Simulation summary

Calculations on CdZn5S5Te [P3m1] with DFT (PBE) yield a V/N of 22.4 Å^3/atom.
With MACE-MPA-0 (machine-learned potential), we obtain for the tantalum niobium carbide TaNb₂C₃ [P-3m1] (-1.6% biaxial strain in the (0001) plane) a V/N of 11.2 Å^3/atom.
With PET-OMAD-S (machine-learned potential), we obtain for SnPbSi [P3m1] a V/N of 26.3 Å^3/atom.
With DFT (PBE), we obtain for La2TiRuO6 [P4/mmm] a V/N of 12.4 Å^3/atom.
Calculations on Si₂GeO₆ [C222] (at 10 GPa) with rigid-ion Morse (force field) yield a V/N of 13.9 Å^3/atom.
Calculations on NiP [P63/mmc] with AM05 yield a V/N of 12.1 Å^3/atom. Experiment gives NiP (Pbca) a volume of 12.72 Å³/atom (diffraction).
Calculations on Co3Ni2Si10 [C2/m] (+2% uniaxial strain along [001]) with GFN1-xTB (tight binding) yield a V/N of 14.2 Å^3/atom.
Calculations on ordered CdSe₀.₅Te₀.₅ [P3m1] with DFT (PBEsol) yield a V/N of 31.2 Å^3/atom.